We ran r²SCAN+rVV10 on TaCuAg2Te4 [P-42m, #111] and found that its G is 14 GPa and its E-modulus is 36 GPa. When Rb$_2$ZnGeTe$_4$ [C2/c, no. 15] is calculated with HSE06, the formation energy per atom is -0.7 eV/atom. We ran a hybrid's calculation of manganese's light (HSE06 ΔSCF on r²SCAN+U's structure, scaled to measurement) on Ba$_2$SrWO$_6$ [C2/m, no. 12] and found that its Mn²⁺ emission energy is 2.057 eV. We ran RPA, on RPBE's structures on fcc Cu(111) surface (remark: relaxed again to a volume 10% larger than its try's) and found that its E$_{ads}$^RPA(OH) is -0.08 eV. We ran r²SCAN on Zn$_{15}$PtO$_{16}$ [Cm, no. 8] and found that its formation energy per atom is -1.5 eV/atom. When MgMnO$_3$ ilmenite is calculated with r²SCAN, the volume increase of the Li-filled structure relative to the unfilled host is 7.0 %, the average Li intercalation voltage is 1.69 V, the average binding energy per Li atom in the voids is 1.69 eV and the decomposition energy after filling with lithium (negative if stable) is 86 meV/atom. When Th$_5$C$_4$F [I4/m, no. 87] (non-spin-polarized) is calculated with r²SCAN, the crystal density is 10.64 g/cm^3, the E$_{coh}$ per atom is 7.01 eV/atom and the density of states at the Fermi level is 0.368 per eV per atom. We ran HSE06 on KAgO [I4/mmm] and found that its calculated direct band gap is 2.97 eV. We ran r²SCAN+rVV10 on Mg$_3$ZrCd$_4$ [P4/mmm, no. 123] and found that its average volume per atom is 21 Å^3/atom. When Zn4Fe4Rh3VO16 [C2/m] is calculated with r²SCAN+U, the crystal density is 6.04 g/cm^3 and the formation energy ΔE$_{cp}$ relative to the most competing phases is 4 meV/atom. We ran HSE06 on Na$_3$BN$_2$ [P2$_1$/c, no. 14] and found that its calculated direct band gap is 3.09 eV. When Zn$_2$Ta$_2$VO$_8$(100) surface [C2/c, no. 15] is calculated with r²SCAN+rVV10, the electron affinity (semilocal DFT) is 1.96 eV and the IE (semilocal DFT) is 2.95 eV. When K$_2$TeO$_3$(0001) surface [P-3, no. 147] is calculated with r²SCAN, the surface energy σ is 0.2 J m⁻². We ran PBEsol on Sc$_5$Ge$_2$Te$_2$ [Cmce, no. 64] and found that its G is 48 GPa and its E-modulus is 121 GPa. We ran r²SCAN+rVV10 on LaVGe$_3$(21-30) surface [P6$_3$/mmc, no. 194] and found that its work function φ is 4.1 eV. We ran r²SCAN on SrPd$_2$Al$_5$(011) surface [Immm, no. 71] and found that its work function φ is 2.9 eV. When Zr$_2$O(10-10) surface [P-31m, no. 162] is calculated with r²SCAN, the surface energy σ is 1.9 J m⁻². We ran G0W0 from r²SCAN (with r²SCAN's spin-orbit coupling added) on palmierite-type Sr$_3$V$_2$O$_8$ and found that its calculated direct bandgap E$_g$,dir (G0W0 with SOC) is 6.33 eV and its calculated difference between the direct and fundamental band gaps (G0W0+SOC) is 0.18 eV. When Zr$_5$Ru$_{19}$P$_{12}$(10-10) surface [P-62m, no. 189] is calculated with RPBE, the RPBE adsorption energy of H is -0.994 eV. When SrErAuSe3 [Cmcm] is calculated with r²SCAN+rVV10, the formation energy per atom is -1.7 eV/atom. We ran r²SCAN on Ni$_2$Pt$_3$ [P-1, no. 2] and found that its crystal density is 17.03 g/cm^3, its formation energy ΔE$_{cp}$ relative to the most competing phases is 40 meV/atom, its E$_{coh}$ per atom is 5.36 eV/atom and its density of states at the Fermi level is 0.83 per eV per atom. We ran r²SCAN on hexagonal InGaO3 [P63/mmc] and found that its magnetic moment is 0.0 μB/atom. We ran r²SCAN on the (110) surface of chalcopyrite MgSiN2 [I-42d] and found that its E$_{vac}$ − E$_{VBM}$ is 5.5 eV. We ran r²SCAN on Hf$_5$Te(201) surface [C2/m, no. 12] and found that its work function φ is 3.4 eV.